According to B3LYP, B6 Nd1 (Pm-3m, no. 221) has an elastic constant C33 of 465 GPa, an elastic constant C44 of 66.4 GPa and an elastic constant C66 of 66.4 GPa. As measured, it has a C44 of 59 GPa (single crystal, 200 K, ultrasonic).
According to vdW-DF-cx, D88 Ti5Si3 has an elastic constant C33 of 282 GPa, an elastic constant C44 of 96.0 GPa and an elastic constant C66 of 87.6 GPa. Experimentally, it has a C33 of 268 GPa (hexagonal Ti5Si3, 298 K), a C44 of 93 GPa (hexagonal Ti5Si3, 298 K) and a C66 of 89.3 GPa (single crystal, rectangular parallelepiped resonance).
At the optB86b-vdW level, CeN (Fm-3m) shows a magnetic moment of 0.17 μB per atom.
According to DFT (PBE), 1T-CrTe2 has a magnetic moment of 0.82 μB per atom. In experiments on it, the saturation moment per atom is 0.5667 μB.
At the r2SCAN meta-GGA level, S1 Si1 Zr1 (P4/nmm, no. 129) shows an isotropic shear modulus of 94.1 GPa, an isotropic Young's modulus of 228 GPa, an isotropic Poisson's ratio of 0.214, an elastic constant C11 of 274 GPa, an elastic constant C12 of 71.7 GPa and an elastic constant C13 of 80.5 GPa.
According to RPBE, ilmenite NiTiO3 has a formation energy of -1.93 eV per atom. Experimentally, it has a formation enthalpy of -1202.4 kJ/mol, or -2.4924 eV/atom (298 K).
At the TASK level, In1 K1 Se2 (C2/c, no. 15) (cell and ions relaxed in r2SCAN+rVV10) shows a computed least direct gap of 3.07 eV. Experimentally, In1 K1 Se2 (C2/c) has a band gap of 2.71 eV (film, UV/visible spectroscopy).
According to rev-vdW-DF2, zinc-blende ZnSe (F-43m) has an elastic constant C33 of 81.9 GPa, an elastic constant C44 of 37.6 GPa and an elastic constant C66 of 37.6 GPa. Experimentally, ZnSe (F-43m) has a C44 of 40.6 GPa (298 K).
At the vdW-DF2 level, Nowotny–Juza LiZnP shows a lattice constant a of 5.895 Å. When LiZnP (F-43m) is measured, a = 5.756 Å (powder).
According to revPBE, zinc-blende CuCl (F-43m) has a static dielectric constant of 11.0. In experiments on it, the static permittivity is 7.7 (zincblende, at 10^9-10^10 Hz, microwave).
At the DFT (PBEsol) level, O6 Rb1 Sc1 Se2 (P6_3mc, no. 186) shows a lattice constant a of 5.621 Å and a lattice constant c of 12.168 Å. Experimentally, it has a = 5.593, c = 12.233 Å (298 K, diffraction).
At the r2SCAN+D4 level, α-KNO3 (Pnma) shows a lattice constant a of 6.166 Å, a lattice constant b of 5.403 Å and a lattice constant c of 9.153 Å. Experimentally, it has a = 5.41 Å (oP20, on the paper's own axes).
According to PET-OMATPES (a learned potential that was trained on r2SCAN), at its own relaxed structure and not DFT's, antifluorite Na2S (Fm-3m) has a volume of 22.9 Å³ per atom. When it is measured, the volume is 23.39 Å³/atom (diffraction).
According to r2SCAN0, Na3MoO4Cl (P4/nmm) (on the r2SCAN structure) has a computed band gap of 6.96 eV.
According to BEEF-vdW, TiMn2 (P63/mmc) has a magnetic moment of 0.33 μB per atom.
According to HSE06 hybrid DFT, AlB2-type HfB2 has a lattice constant a of 3.135 Å and a lattice constant c of 3.478 Å. Experimentally, it has a = 3.14, c = 3.47 Å (C32).